Calculated properties

DFT-PBEsol run on Hf2ZrCr2N5 (No. 160), (0001) in-plane biaxial strain of +0.5% finished: volume per atom = 10.4 Å³ per atom
Tersoff (force field) run on SiGe (No. 51) (remark: without LO-TO splitting) finished: maximum zone-center phonon frequency (no LO-TO splitting) = 511 1/cm [observed: Si0.5Ge0.5 (diamond-type random alloy, Fd-3m): highest zone-centre phonon 490 cm⁻¹ (film, 300 K, Raman scattering)]
DFT-PBEsol run on HgZnTe2 (No. 160), (0001) in-plane biaxial strain of +3% (remark: without LO-TO splitting) finished: maximum zone-center phonon frequency (no LO-TO splitting) = 173 1/cm
DFT-r2SCAN run on rock-salt LiCl (Fm-3m) finished: volume per atom = 16.5 Å³ per atom [observed: volume 17.00 Å³/atom (diffraction)]
SevenNet-l3i5 (machine-learned potential) run on Sc2MgO4 (R3m) finished: E_f = -3.20 eV per atom
EAM (force field) run on TaW (Cmmm) finished: volume per atom = 16.8 Å³ per atom
PBE+D3(BJ) run on trigonal tellurium (No. 154), under 0.5 GPa pressure finished: unit cell dimension a = 4.280 Å, c-axis lattice parameter = 5.975 Å, ρ = 6.707 g cm⁻³, average nearest-neighbour interatomic distance = 2.919 Å, shortest Te–neighbor distance in the first coordination shell = 2.919 Å, maximum distance from Te to its first-shell neighbors = 2.919 Å [observed: Te (A8, P3121) at ambient pressure: a = 4.45, c = 5.88 Å; Te (hexagonal chains, P3121) at ambient pressure: density 6.25 g/cm³ (298 K)]
PBEsol+D3(BJ) run on GeSi5N8 (No. 82), (110) in-plane biaxial strain of +2% finished: computed bandgap energy = 3.10 eV
DFT-r2SCAN run on Sc2Al3B3N8 (No. 6) finished: harmonic average of the effective mass of holes over crystal directions = 1.318 m0
DFT-PBE run on Pb2TiRuO6 (Fm-3m), on the lattice of Ba2TiRuO6 finished: net spin moment = 0.20 μB per atom
DFT (LDA) run on Cu2SnS3 (Cc) finished: shortest Sn–neighbor distance in the first coordination shell = 2.401 Å, maximum distance from Sn to its first-shell neighbors = 2.501 Å
AM05 run on CaMn2P2 (P-3m1), spins ferromagnetic finished: net spin moment = 0.65 μB per atom
DFT-PBEsol run on manganese sulfide (MnS) (No. 194), under 5 GPa pressure finished: volume per atom = 12.5 Å³ per atom [observed: MnS (F-43m) at ambient pressure: volume 21.95 Å³/atom (diffraction)]
MACE-MPA-0 (machine-learned potential) run on In3N2Sb (No. 44) finished: E_f = 0.14 eV per atom
DFT-PBEsol run on antifluorite sodium selenide, (110) in-plane biaxial strain of +2% (remark: without LO-TO splitting) finished: maximum zone-center phonon frequency (no LO-TO splitting) = 178 1/cm
GLLB-SC run on Zn2Sn2P3As (No. 5) finished: effective mass of electrons = 0.08 m0
DFT-PBE run on CdHgZn2S4 (P3m1), -2% biaxial strain in the (0001) plane finished: lowest q = 0 optical phonon frequency ν_opt (minus sign if imaginary) = 26.31 1/cm
TPSS run on Pb2CdAs2 (Cmc21), +4.5% shear strain between [100] and [001] (remark: doubtful) finished: harmonic average of the effective mass of holes over crystal directions = 0.198 m0
DFT-PBE run on MgCd2ZnS4 (No. 47), under 3 GPa pressure finished: unit cell dimension a = 3.742 Å, length of lattice vector b = 5.291 Å, c-axis lattice parameter = 7.476 Å, ρ = 4.967 g cm⁻³, average nearest-neighbour interatomic distance = 2.629 Å
revPBE+D3 run on PbBi2Se4, two-dimensional structure finished: electron affinity = 4.89 eV
DFT-PBE run on SnGe4Te5 (No. 8) finished: volume per atom = 29.0 Å³ per atom
DFT-PBEsol run on Ge4P2BrCl, two-dimensional structure, in-plane uniaxial ε = +6%, ⊥ shortest lattice translation, other dimensions kept constant finished: E(ε) − E(0) = 7.881 meV per atom, 2D uniaxial stress σ (positive in tension) = 2.111 N/m
PET-OMat-S (machine-learned potential) run on Rb2PtF6 (P-3m1) finished: volume per atom = 17.6 Å³ per atom
DFT-PBEsol run on InNiSb2 (No. 115) finished: lowest q = 0 optical phonon frequency ν_opt (minus sign if imaginary) = 51.60 1/cm
PBEsol+D3(BJ) run on HgCdSeTe (Pmm2), -3% biaxial strain in the (010) plane finished: E(ε) − E(0) = 11.41 meV per atom, ⟨σ∥⟩ (tension positive) = -1.982 GPa
SevenNet-0 (machine-learned potential) run on BaCaCd2O4 (No. 123) finished: elastic modulus C11 = 198.6 GPa, elastic modulus C12 = 122.5 GPa, elastic modulus C13 = 15.34 GPa, elastic modulus C33 = 118.8 GPa, elastic modulus C44 = -21.70 GPa
DFT-r2SCAN run on TaNbCN (No. 174), (11-20) in-plane biaxial strain of -0.75% finished: N(E) within ~0.4 eV of EF = 0.336 states/eV per atom
DFT-r2SCAN run on Pd4Au3Ag2In3 (P-3m1) finished: volume per atom = 17.3 Å³ per atom
DFT-PBEsol run on Au2In3Sb (No. 160) finished: N(E) within ~0.2 eV of EF = 0.363 states/eV per atom
DFT-PBE run on AgSbSeTe (No. 156), (0001) in-plane biaxial strain of +1% finished: volume per atom = 27.1 Å³ per atom
DFT-PBEsol run on Hf3TiO8 (No. 38) finished: computed minimum direct energy gap = 2.828 eV
DFT-PBEsol run on MnTiPSb (No. 156), under 2 GPa pressure finished: net spin moment = 0.68 μB per atom